1. BGaP2(11-20) slab (#160), slab thickness = 7.1 Å: LAK calculated smallest direct gap 1.438 eV
2. Ga2STe (#160), freestanding sheet, 1L nanosheet: r2SCAN+D3(BJ) calculated smallest direct gap 1.364 eV
3. Ag2GeS3 (Cmc21), (100) surface, 17.5 Å film: DFT-r2SCAN calculated smallest direct gap 1.270 eV [measured: bulk Ag2GeS3 (Cmc21): smallest direct gap 2.13 eV (powder, UV-vis diffuse reflectance)]
4. Bi4O4Cl3Br (Amm2), sheet, 2 layers: PBE+D3(BJ) calculated smallest direct gap 2.533 eV
5. GeSn(10-10) slab (#186), H-capped slab of thickness 7.5 Å: DFT-r2SCAN calculated smallest direct gap 1.073 eV
6. AlGa2In3S3Se3 (#8): PBE0@PBE calculated smallest direct gap 2.252 eV
7. monoclinic AlGaO3(100) slab, slab thickness = 17.5 Å: DFT-PBEsol calculated smallest direct gap 3.142 eV [measured: AlGaO3 (alloy, R-3c): band gap 6.45 eV (film, XPS energy-loss onset)]
8. BaO6SbTa(11-20) slab (#149), slab thickness = 5.4 Å: DFT-PBE calculated smallest direct gap 2.580 eV